Calculated properties

TiP2 (space group Pnma) / r2SCAN meta-GGA / density: 4.28 g/cm³ / cohesive energy: 4.70 eV/atom / states at Fermi level: 0.20 per eV per atom; vs experiment: TiP2 (phase not stated): density 4.272 g/cm³ (X-ray)
Ti4CN3 (space group Pm-3m) / r2SCAN meta-GGA / shear modulus: 211 GPa / Young's modulus: 509 GPa
CrF2 (space group P42/mnm) / r2SCAN meta-GGA / volume: 14 Å³ per atom; vs experiment: CrF2 (P21/c): volume 12.96 Å³/atom (diffraction)
FeGa2O4 (space group I41/amd) / r²SCAN+U+rVV10 / magnetic moment: 0.0 μB per atom
Ba2FeO3 (space group P1) / r²SCAN+U / calculated least direct gap: 1.62 eV
Cs2HgSnPo4 (space group C2) / HSE06 hybrid DFT / calculated least direct gap: 1.20 eV
Rh2Pd2AuIn6 (space group P4/mmm) / DFT (PBE) / volume: 19 Å³ per atom
Er3Pd4Sn4 (space group Immm) / DFT (PBE) (remark: 4f moments left out) / magnetic moment: 0.0 μB per atom
Rb3LuBr6 (space group P21/c) / r²SCAN+rVV10 / density: 4.07 g/cm³ / cohesive energy: 3.65 eV/atom
BaAlBO4 (space group P63) / r2SCAN meta-GGA / density: 4.46 g/cm³ / energy above competing phases: 29 meV/atom / cohesive energy: 6.40 eV/atom
NiFeO2F (space group P-1) / r²SCAN+rVV10 / largest atomic moment: 3.71 μB / magnetisation: 0.68 T / lead of parallel spins over the best other order: -169 meV per magnetic atom
RuCuBe2 (space group Fm-3m) / the learned potential PET-MAD, at its own relaxed structure and not DFT's / volume by a learned potential: 9.95 Å³ per atom / formation energy by a learned potential: -0.225 eV per atom / energy above rivals by a learned potential: 35 meV per atom